According to HSE, rhombohedral Al3GaInAs5 (R3m) has a theoretical minimum direct band gap of 1.129 eV.
At the optB86b-vdW level, an isolated sheet of 2H-WTe<sub>2</sub> (2-layer slab) shows a theoretical minimum direct band gap of 1.077 eV.
Experiment gives PbS0.5Se0.5 (alloy, Fm-3m) a band gap of 0.33 eV (300 K). At the HSE level, Pb<sub>2</sub>SSe (R-3m, no. 166) shows a theoretical minimum direct band gap of 0.936 eV.
According to GGA-PBEsol, Cd<sub>2</sub>STe (P3m1, no. 156) (remark: doubtful: the gap is so narrow that the bands may be crossed or inverted) has a theoretical minimum direct band gap of 0.032 eV.
According to PBE+D3(BJ)+SOC, an isolated sheet of Cd<sub>2</sub>AsI (P3m1, no. 156) (3-layer slab) (remark: doubtful: the gap is so narrow that the bands may be crossed or inverted) has a theoretical minimum direct band gap of 0.060 eV.
According to HSE, a sheet of Sn3SeS5 (R3) (2 layers) has a theoretical minimum direct band gap of 2.196 eV.
At the GLLB-SC level, HfSiO<sub>4</sub> (F-43m, no. 216) shows a theoretical minimum direct band gap of 9.345 eV.
According to r²SCAN, hexagonal Na<sub>3</sub>P(0001) surface (thickness t = 17.5 Å) has a theoretical minimum direct band gap of 0.924 eV.
As measured, bulk Ca2SnO4 (Pbam) has a band gap of 5.05 eV. According to PBE+rVV10L, Ca<sub>2</sub>SnO<sub>4</sub>(100) surface (Pbam, no. 55) (thickness t = 8.6 Å) has a theoretical minimum direct band gap of 1.633 eV.
In experiments on bulk Li2ZrO3 (C2/c), the smallest direct gap is 5.5 eV (powder, UV-vis diffuse reflectance). At the GGA-PBEsol level, the (010) surface of monoclinic Li2ZrO3 (C2/c) (9.1 Å film) shows a theoretical minimum direct band gap of 3.077 eV.
When CdTe (P63mc) is measured, the band gap is 1.47 eV (film, UV-Vis absorption). According to HSE06@PBE, the (10-10) surface of wurtzite CdTe (P63mc) (7.9 Å film) has a theoretical minimum direct band gap of 2.148 eV.
At the DFT-LDA level, InAlO<sub>3</sub> (P6<sub>3</sub>/mmc, no. 194) shows a theoretical minimum direct band gap of 2.547 eV.
At the DFT-LDA level, FeNiB<sub>2</sub>(010) surface (P2<sub>1</sub>/m, no. 11) (thickness t = 7.5 Å) (remark: doubtful: the gap is so narrow that the bands may be crossed or inverted) shows a theoretical minimum direct band gap of 0.198 eV.
At the GGA-PBEsol level, ZnHfO<sub>3</sub>(11-20) surface (R3c, no. 161) (thickness t = 5.3 Å) shows a theoretical minimum direct band gap of 2.813 eV.
As measured, HfO2 (phase not stated) has a smallest direct gap of 5.9 eV. At the r²SCAN level, rutile HfO2 (P42/mnm) shows a theoretical minimum direct band gap of 4.527 eV.
At the HSE level, a sheet of Al2TeSe (R3m) (1 layer) shows a theoretical minimum direct band gap of 2.755 eV.